DFT results

| Crystal | Symmetry | System | Method | Result | experiment |
|---|---|---|---|---|---|
| FOV | P1, triclinic | - | HSE06 | formation energy -2.99 eV/atom | - |
| Cr₂Ge₃Sn₂Ti₄ | Ibam, orthorhombic | double counting: fixed, bands: pbesol, kelvin: 600 | PBEsol+DMFT at 600 K with a fixed double counting, paramagnetic | paramagnet's gap by DMFT 0.0 eV; mass enhancement by DMFT 1.94; electronic heat capacity coefficient γ by DMFT, per formula unit 41.8 mJ/(mol K²); lasting local moment by DMFT 1.59 μB; instantaneous local moment by DMFT 2.58 μB | - |
| NdCoSb2 | P4/nmm | - | r2SCAN | volume 23.7 Å³/atom | - |
| As₇Fe₆Mg₂Ni₆ (10-10) | P-6, hexagonal | - | r2SCAN | surface energy 1.01 J/m2 | - |
| AgGaSTe (221) | Cc, monoclinic | - | r²SCAN+rVV10 | surface energy 0.49 J/m2 | - |
| Zr2GeN4 | P-4m2 | - | the learned potential PET-MAD, at its own relaxed structure and not DFT's | volume in a learned potential, at its own relaxed structure 12.42 Å³ per atom; formation energy in a learned potential, at its own relaxed structures -1.189 eV per atom; energy above rivals in a learned potential, at its own relaxed structures 79 meV per atom | - |
| As₆Ge₂NbTa | P-1, triclinic | - | r²SCAN+rVV10 | density 7.46 g/cm³; energy above competing phases 82 meV/atom; cohesive energy 4.46 eV/atom; states at Fermi level 0.06 per eV per atom | - |
| MnFeCoGe | F-43m | - | r2SCAN | volume 11.4 Å³/atom | - |
| FFeLiO₄S | P-1, triclinic | - | r²SCAN+U | theoretical band gap 3.37 eV | - |
| LuTa7O19 | P-6c2 | - | G₀W₀@r²SCAN | least direct gap by G0W0 from r2SCAN 5.15 eV; excess of the least direct gap over the band gap by G0W0 from r2SCAN 0.00 eV | - |
| CaSe₃Zr | P2/m, monoclinic | - | r²SCAN+rVV10 | volume 27.2 Å³/atom | - |
| Ge₃MoSe₆ | P-1, triclinic | - | r²SCAN+rVV10 | density 5.16 g/cm³; energy above competing phases 68 meV/atom; cohesive energy 3.78 eV/atom | - |
| CCr₃Fe₃Ge₂ | Amm2, orthorhombic | - | r2SCAN | largest atomic moment 2.53 μB; magnetisation 0.00 T; size of the spin polarisation at Fermi level 0.00 %; lead of parallel spins over the best other order -56.5 meV per magnetic atom | - |
| CaMg₄Te₅ | C2/m, monoclinic | - | r²SCAN+rVV10 | volume 27.2 Å³/atom | - |
| Mg₃O₂ | P4/nmm, tetragonal | - | r2SCAN | density 2.96 g/cm³; energy above competing phases 27 meV/atom; cohesive energy 4.51 eV/atom; states at Fermi level 0.08 per eV per atom | - |
| HoO₄V | P4/nbm, tetragonal | - | r2SCAN | bulk modulus 162 GPa | HoO4V (I41/amd): bulk modulus 143 GPa (powder, high-pressure X-ray diffraction in argon) |